{"compound": "B2 FeRh", "space_group": "Pm-3m", "method": "r²SCAN+rVV10", "atomic volume [Å³/atom]": 13, "experiment": "volume 13.41 Å³/atom (diffraction)"}
{"compound": "TlBiCl6", "space_group": "C2/m", "method": "optB88-vdW", "atomic volume [Å³/atom]": 29}
{"compound": "Rb2Te2S", "space_group": "Cc", "method": "r²SCAN+rVV10", "atomic volume [Å³/atom]": 36}
{"compound": "Li2SrSnS4", "space_group": "No. 121", "method": "r²SCAN+rVV10", "atomic volume [Å³/atom]": 22, "experiment": "volume 21.94 Å³/atom (296 K, diffraction)"}
{"compound": "ZrSiTe", "space_group": "No. 139", "method": "r²SCAN+rVV10", "atomic volume [Å³/atom]": 23, "experiment": "ZrSiTe (P4/nmm): volume 21.66 Å³/atom (295 K, diffraction)"}
{"compound": "K2PdH4", "space_group": "No. 139", "method": "r²SCAN+rVV10", "atomic volume [Å³/atom]": 18}
{"compound": "ThGe2", "space_group": "No. 191", "method": "r²SCAN+rVV10", "atomic volume [Å³/atom]": 23}
{"compound": "CuSbF6", "space_group": "No. 148", "method": "r2SCAN", "atomic volume [Å³/atom]": 15}